[HSE06@PBE] W₂MoS₅Se, nanosheet: calculated band gap = 2.29 eV
[LAK] trigonal BeAl₂CSi (P3m1), at a pressure of 3 GPa: calculated band gap = 0.00 eV
[WC] HfSnSe4 (P-4m2): calculated band gap = 0.00 eV
[r2SCAN+rVV10] monoclinic W₂V₂S₇Se (Pm), keeping the W₂Mo₂S₇Se lattice: calculated band gap = 0.00 eV
[rVV10] PdSb2 (C2/c): calculated band gap = 0.00 eV [experimental value: PdSb2 (Pa-3): band gap = 0 eV (a metal, no gap)]
[GLLB-SC] willemite-II Si3N4 (I-43d), +2.4% uniaxial strain along [111]: calculated band gap = 6.58 eV [experimental value: unstrained Si3N4 (amorphous): band gap = 5.0 eV (approximate value)]
[revPBE] NbSe2F (Amm2), at 8 GPa: calculated band gap = 0.00 eV
[vdW-DF2] PbZnSSe (P3m1), +0.75% uniaxial strain along [1-100]: calculated band gap = 0.23 eV
[HSEsol] Zn2SeTe (P3m1): calculated band gap = 1.41 eV [experimental value: ZnSe0.5Te0.5 (alloy, F-43m): band gap = 2.12 eV]
[GGA-PBEsol] tetragonal ordered Sn₀.₂₅Si₀.₂₅Ge₀.₅ (P-4m2), [001] axis strained uniaxially by +2.4%: calculated band gap = 0.00 eV
[optB88-vdW] rhombohedral ordered PbSe₀.₅Te₀.₅ (R-3m): calculated band gap = 0.61 eV [experimental value: PbSe0.5Te0.5 (alloy, Fm-3m): band gap = 0.3 eV (300 K, optical gap)]
[HSE] GeAs2S2Te2 (Cm): calculated band gap = 0.35 eV
[r²SCAN] tetragonal LiSbSe₂ (I4₁/amd), (100)-plane biaxial strain: -1.5%: calculated band gap = 0.00 eV
[r²SCAN] Cr₃CoS₄Br₄, nanosheet: calculated band gap = 0.19 eV
[GW (G₀W₀@PBE)] Al2SeS (P-6m2) (remark: doubtful: differences from other cells or methods may come from unequal k-meshes, smearings or other settings): calculated band gap = 2.12 eV
[GW (G₀W₀@PBE)] 1T-hafnium diselenide: calculated band gap = 0.93 eV [experimental value: band gap = 1.1 eV]
[GGA-PBEsol] ZrTiSi4 (F222), +0.8% biaxial strain in the (001) plane: calculated band gap = 0.00 eV
[GGA-PBE] Na4IrO4 (I4/m): calculated band gap = 0.00 eV
[r²SCAN] BaSrTi2O6 (Pm): calculated band gap = 2.43 eV [experimental value: Ba0.5Sr0.5TiO3 (alloy, Pm-3m): optical gap = 3.2 eV (film, spin-coated at 8000 rpm on Si, annealed at 850 C, Tauc plot from reflectance)]
[GGA-PBE] fct iron platinum, at a pressure of 10 GPa: calculated band gap = 0.00 eV
[HSE06@PBE] Rb2AgSb (Cmcm), -0.8% biaxial strain in the (100) plane: calculated band gap = 1.81 eV
[B3LYP] tetragonal aluminium vanadate (I4₁/a): calculated band gap = 3.59 eV
[HSE06@PBE] trigonal selenium (P3₁21), (0001)-plane biaxial strain: -2.4%: calculated band gap = 0.70 eV [experimental value: unstrained Se (P3121): band gap = 1.8 eV (0 K)]
[GW (G₀W₀@PBE)] Zn4SeTe3 (P3m1): calculated band gap = 1.32 eV
[GGA-PBE] monoclinic copper cobalt gallium oxide CuCo₂GaO₄ (C2/m), (100)-plane biaxial strain: +1.6%: calculated band gap = 0.00 eV
[GGA-PBEsol] cristobalite-like germanium diselenide (I-42d): calculated band gap = 1.33 eV [experimental value: GeSe2 (amorphous): optical gap = 2.2 eV (optical absorption)]
[HSE] tetragonal scandium tantalate (P-4m2): calculated band gap = 4.16 eV
[HSE] Cu2O (Pn-3m), +4.5% biaxial strain in the (001) plane: calculated band gap = 1.70 eV [experimental value: unstrained Cu2O (Pn-3m): band gap = 2.2 eV (direct)]
[GGA-PBE] hexagonal tungsten molybdenum nitride W₄Mo₃N₇ (P-6m2), (11-20)-plane biaxial strain: -2.4%: calculated band gap = 0.00 eV
[GGA-PBE] hexagonal CrMoCN (P-6m2): calculated band gap = 0.00 eV
[GGA-PBE] orthorhombic intermetallic NbMoRuCo (Pmmm), (001)-plane biaxial strain: +2.4%: calculated band gap = 0.00 eV
[HSE] zinc-blende InP (F-43m): calculated band gap = 1.03 eV [experimental value: band gap = 1.3 eV (sphalerite)]